First-principles data

TlAtF6 in R-3 / r2SCAN, harmonic / lowest optical phonon at Γ (negative if imaginary) by r2SCAN: 37 cm⁻¹ / highest phonon at Γ without the LO shift by r2SCAN: 563 cm⁻¹ / lowest phonon among the waves that double the cell (negative if imaginary) by r2SCAN: -20 cm⁻¹ / most imaginary phonon (negative, or 0 if there is none) by r2SCAN: -20 cm⁻¹ / top of the phonon spectrum by r2SCAN: 565 cm⁻¹
Ni2TiS3 in P63/mmc, hexagonal / r2SCAN+rVV10 / net magnetic moment: 0.0 μB/atom
TlCoMn3O8 in R-3m, rhombohedral / r2SCAN+rVV10 / bulk modulus: 65 GPa
NbSeCl3 in P2/c, monoclinic / PBE / net magnetic moment: 0.0 μB/atom
LiAg2SbS3 in Cc, monoclinic / r2SCAN+rVV10 / volume: 21 Å³/atom
CeOsSi2 in Immm, orthorhombic / PBE / net magnetic moment: 0.0 μB/atom
L12 Mn3Ge in Pm-3m / r²SCAN / largest atomic moment: 3.51 μB / magnetisation: 0.00 T / size of the spin polarisation at Fermi level: 0.0 % / lead of parallel spins over the best other order: -115 meV per magnetic atom; vs measured: ordered moment = 0.87 μB (powder, for Mn, saturation magnetisation per Mn); Mn3Ge (D0_22, I4/mmm): saturation magnetisation = 0.09 T (298 K)
Li4SrAs2 in R-3m / r²SCAN / net magnetic moment: 0.0 μB/atom
GaCrSe2 in R-3m / r2SCAN+rVV10 (remark: the magnetic order is undecided) / largest atomic moment: 3.22 μB / magnetisation: 0.00 T / size of the spin polarisation at Fermi level: 0.0 % / lead of parallel spins over the best other order: -2 meV per magnetic atom
Fe3Pd in P4/mbm / r²SCAN / calculated band gap: 0.0 eV
Ag2ZnTe2 in P42/nmc, tetragonal / r²SCAN / density: 6.68 g/cm³ / energy above competing phases: 92 meV/atom / cohesive energy: 2.54 eV/atom
GaVO3 in R3c, rhombohedral / PBE / formation energy: -2.0 eV/atom